First-principles data

Within PBEsol, BaYBi [I4/mmm] is found to have a DOS near E_F (about ±0.2 eV) of 1.441 states/eV per atom.
orthorhombic NbPd2 [Immm, no. 71] (uniaxial strain ∥ [100]: +1%) was studied in r2SCAN, where its DOS near E_F (about ±0.2 eV) equals 0.594 states/eV per atom, its average Fermi velocity equals 5.507 10⁵ m/s, its strain energy equals 0.852 meV per atom and its uniaxial stress (+ tensile, − compressive) equals 1.541 GPa.
Within r2SCAN, BaPbAu2As2 [P-3m1] (+1.6% biaxial strain in the (11-20) plane, other dimensions held) is found to have a DOS near E_F (about ±0.2 eV) of 0.147 states/eV per atom, a strain energy of 5.149 meV per atom and a mean in-plane stress σ_∥ (positive = tensile) of 2.064 GPa.
Within LDA (VWN), L10 NiPt [P4/mmm, no. 123] (+1.5% shear deformation between [001] and [100]) is found to have a DOS near E_F (about ±0.2 eV) of 1.744 states/eV per atom, an average Fermi velocity of 2.886 10⁵ m/s, a degree of spin polarisation around E_F of -33.50 % and a largest on-site spin moment of 0.614 μB. Measurements on unstrained Ni0.5Pt0.5 (alloy, Fm-3m) find an ordered moment of 0.28 μB (for Ni, magnetic diffuse neutron scattering).
rhombohedral CaYB2S6 [R-3, no. 148] (pressurized to 0.5 GPa) was studied in PBEsol, where its DOS near E_F (about ±0.2 eV) equals 0.682 states/eV per atom.
Within PBEsol, hexagonal TiCu2Al [P63/mmc, no. 194] ((0001)-plane biaxial strain: +1.5%) is found to have a DOS near E_F (about ±0.2 eV) of 0.431 states/eV per atom, a strain energy of 5.547 meV per atom and a mean in-plane stress σ_∥ (positive = tensile) of 4.567 GPa.
Within LDA, orthorhombic RbKAuBr4 [Pmmm, no. 47] is found to have a DOS near E_F (about ±0.2 eV) of 0.392 states/eV per atom.
Within OFR2, rhombohedral Ba2Pd3 [R-3m, no. 166] is found to have a DOS near E_F (about ±0.2 eV) of 0.152 states/eV per atom.
trigonal V5Mo4 [P-3m1, no. 164] (fixed Nb5Mo4 cell) was studied in HISS, where its DOS near E_F (about ±0.2 eV) equals 0.848 states/eV per atom.
VSi2 [I4/mmm] was studied in MGGAC, where its DOS near E_F (about ±0.2 eV) equals 0.369 states/eV per atom and its average Fermi velocity equals 5.593 10⁵ m/s.
Within r2SCAN+rVV10, tetragonal Cr2Cu5Ni [I4/mmm, no. 139] is found to have a DOS near E_F (about ±0.2 eV) of 0.409 states/eV per atom, a degree of spin polarisation around E_F of 43.18 % and a largest on-site spin moment of 3.464 μB.
tetragonal Au5Cu3 [I4mm, no. 107] (pressurized to 2 GPa) was studied in HSE06, where its DOS near E_F (about ±0.2 eV) equals 0.233 states/eV per atom.